Computed values

Crystal, Symmetry, Case, Functional, Remark, Result, experiment
tetragonal HfO2, -, -, DFT-PBE, -, length of lattice vector a 3.603 angstrom; c-axis lattice parameter 5.240 angstrom; crystal density 10.28 g/cm^3; average nearest-neighbor distance 2.074 angstrom, HfO2 (phase not stated): density 10.108 g/cm³ (X-ray diffraction)
rhombohedral AuAlPI, No. 160, on the lattice of AuAlPBr, DFT-PBE, -, density of states N(E) averaged over approximately E_F ± 0.2 eV 0.371 states/eV per atom; average v_F 4.867 10⁵ m/s, -
TaP, P-6m2, -, DFT (LDA), -, density of states N(E) averaged over approximately E_F ± 0.2 eV 0.145 states/eV per atom, -
C14 ScFe2, -, -3% biaxial strain in the (10-10) plane, DFT-PBE, -, net magnetic moment μ 0.8 μ_B/atom, "ScFe2 (P63/mmc): net moment 0.773 μB/atom (at 4 K, from magnetisation isotherms, on a powder)"
monoclinic Nb4As3P, No. 5, +1.6% biaxial strain in the (010) plane, DFT (r2SCAN), -, cell volume per atom 17 Å³ per atom, -
tetragonal Fe5CdO8, No. 119, -, PBE+U, -, length of lattice vector a 6.123 angstrom; c-axis lattice parameter 8.833 angstrom, -
orthorhombic SnPbHf2O6, No. 38, -, DFT (r2SCAN), -, crystal density 9.139 g/cm^3; average nearest-neighbor distance 2.072 angstrom; length of lattice vector a 8.167 angstrom; lattice parameter b 5.831 angstrom; c-axis lattice parameter 5.943 angstrom; average of the 5 shortest interatomic distances from the Pb site 2.593 angstrom, -
rhombohedral Ca2NBr, No. 166, -, DFT-PBE, -, cell volume per atom 21 Å³ per atom, -
rhombohedral PdNi, No. 166, -2% biaxial strain in the (0001) plane, DFT-PBEsol, -, net magnetic moment μ 0.5 μ_B/atom, -
orthorhombic SrCaRu2O6, No. 38, -3% uniaxial strain along [010], DFT-PBEsol, -, cell volume per atom 11 Å³ per atom, -
L21 TaFe2Al, -, -, DFT-PBEsol, doubtful, min. optical phonon freq. at Γ (imag. as negative) 215.4 cm-1, -
orthorhombic Ga4PAs3, No. 38, "+3% biaxial strain in the (001) plane, other dimensions held", DFT (r2SCAN), -, min. optical phonon freq. at Γ (imag. as negative) 69.43 cm-1, -
trigonal Ta2RuN3, No. 143, -, DFT-PBEsol, -, formation energy per atom -0.7 eV atom⁻¹, -
hexagonal HfZr5N6, No. 187, -, DFT-PBEsol, -, density of states N(E) averaged over approximately E_F ± 0.4 eV 0.263 states/eV per atom, -
Sc2InAlN4, Cmmm, +2% uniaxial strain along [100], DFT-PBE, -, calculated lowest direct bandgap 0.862 eV, -
CsRbHfF6, P3m1, -, DFT-PBEsol, -, conduction-band effective mass 0.52 m₀, -
monoclinic TaNb3VN5, No. 8, -, DFT-PBE, doubtful: it includes the strain energy of another functional's geometry, formation energy per atom -1.2 eV atom⁻¹, -
tetragonal BaAl2HfO6, No. 123, -, DFT (r2SCAN), doubtful: it includes the strain energy of another functional's geometry, formation energy per atom -3.2 eV atom⁻¹, -
enargite (Cu3AsS4), -, +1.6% biaxial strain in the (001) plane, DFT (r2SCAN), -, cell volume per atom 18 Å³ per atom, unstrained Cu3AsS4 (Pmn21): volume 18.37 Å³/atom (diffraction)
trigonal InAl2Bi3, No. 156, -, DFT-PBE, -, cell volume per atom 36 Å³ per atom, -
monoclinic GeSi2O6, No. 5, -1.5% biaxial strain in the (100) plane, HSE06@PBE, -, calculated bandgap energy 6.3 eV, -
monoclinic TiTa3O8, No. 10, -, rVV10, -, formation energy per atom -2.9 eV atom⁻¹, -
tetragonal CoFeNi2, No. 99, -, MEAM (force field), -, cell volume per atom 11 Å³ per atom, -
orthorhombic PbTiO2Se, No. 25, -, SevenNet-l3i5 (machine-learned potential), without LO-TO splitting, highest phonon wavenumber at q = 0 (without LO–TO splitting) 785 cm-1, -
PaOBr3, C2/m, -, LAK, doubtful, orientationally averaged effective hole mass (harmonic average) 2.197 m₀, -
hexagonal MoReTe4, No. 187, -, DFT (LDA), -, cell volume per atom 24 Å³ per atom, -
cubic PbTiO3, Pm-3m, started as Pmmm, DFT-PBEsol, -, cell volume per atom 12 Å³ per atom, "PbTiO3 (P4mm): volume 12.68 Å³/atom (298 K, diffraction)"
tetragonal Li2CdSiTe4, No. 82, -, DFT-PBE, -, "min. optical phonon freq. at Γ (imag. as negative) 39.51 cm-1; orientationally averaged electronic relative permittivity ε_r,∞ 6.802", -
SnGe2SiO8, C2/m, +0.5% biaxial strain in the (001) plane, MS2, -, calculated bandgap energy 2.1 eV, -
rock salt HfN, No. 225, -, DFT (r2SCAN), -, cell volume per atom 11 Å³ per atom, volume 11.53 Å³/atom (diffraction)
NiPtAg2Ru4, P4/mmm, -, DFT-PBE, -, density of states N(E) averaged over approximately E_F ± 0.4 eV 1.538 states/eV per atom, -
Pb3HgTaP4, P-43m, at 8 GPa, DFT (r2SCAN), -, cell volume per atom 26 Å³ per atom, -